WC run on PtRhMo2 (No. 65), shear strain of +6.75% between the [100] and [010] directions finished: density of states within about 0.2 eV of the Fermi energy = 0.761 states/eV per atom, mean magnitude of the group velocity on the Fermi surface = 4.496 10⁵ m/s
r2SCAN run on Ga4B3N7 (No. 160) finished: atomic volume = 9.0 Å^3/atom
HSE06+D3(BJ) run on CBr4N2S3 (No. 33), at 3 GPa finished: m_e* = 3.18 m_0
r2SCAN+D3(BJ) run on C10H5ClO3 (No. 2), at 4 GPa finished: atomic volume = 9.0 Å^3/atom; vs measured: C10H5ClO3 (P-1) at ambient pressure: volume = 10.95 Å³/atom (100 K, diffraction)
PBEsol run on Cu2RhIrMo4 (No. 123), biaxial ε_∥ = -1.5%, (001) plane finished: atomic volume = 13.7 Å^3/atom
LDA run on C5H10N2NiO8 (No. 2), at 4 GPa finished: atomic volume = 7.6 Å^3/atom; vs measured: C5H10N2NiO8 (P-1) at ambient pressure: volume = 9.37 Å³/atom (200 K, diffraction)
PBEsol run on CuCoBa2N (No. 123), using the Ba2CoAuN cell parameters (remark: doubtful) finished: largest local spin magnetic moment μ_spin = 0.000 Bohr magnetons
PET-MAD-S 1.6 (machine-learned potential) run on AlB4P5 (No. 160) finished: heat of formation = -0.37 eV/atom